Compound & Symmetry & System & Functional & Remark & Result & experiment \\
\hline
Mg3PAs & Pmm2 & +3% biaxial strain in the (001) plane & DFT (PBEsol) & without LO-TO splitting & highest phonon wavenumber at q = 0 (without LO–TO splitting) 360 1/cm & - \\
ordered As2S1.5Se1.5 & Cm & - & PBE+D3(BJ) & - & cell volume per atom 21.7 Å^3/atom & - \\
tetragonal TlSe & - & - & DFT (r2SCAN) & - & isotropic shear modulus μ (Hill approximation) 13.08 GPa; modulus of elasticity (Hill average) 33.77 GPa; elastic constant C11 41.07 GPa; elastic constant C12 16.94 GPa; elastic constant C13 15.45 GPa & - \\
rock salt NbN & - & - & AM05 & - & bulk modulus 337 GPa & bulk modulus 292 GPa (single crystal, from measured single-crystal elastic constants) \\
In4GaAlAs6 & Cm & - & PET-MAD-S 1.6 (machine-learned potential) & - & cell volume per atom 26.5 Å^3/atom & - \\
K5Sr2As3 & I4/mmm & - & DFT (LDA) & - & conduction-band effective mass 0.14 mₑ & - \\
BaTaSbO6 & F-43m & in the SrTaSbO6 lattice & DFT (PBEsol) & doubtful & direction-averaged hole mass m_h (harmonic mean) 1.408 mₑ & - \\
Nb5MoC3P3 & P3m1 & - & PET-MAD-S 1.6 (machine-learned potential) & - & elastic constant C44 117.8 GPa; ν (Hill average) 0.294; polycrystalline longitudinal sound velocity 7.269 km s⁻¹; aggregate shear-wave velocity V_S 3.925 km s⁻¹; elastic Debye temperature θ_D 548.7 K & - \\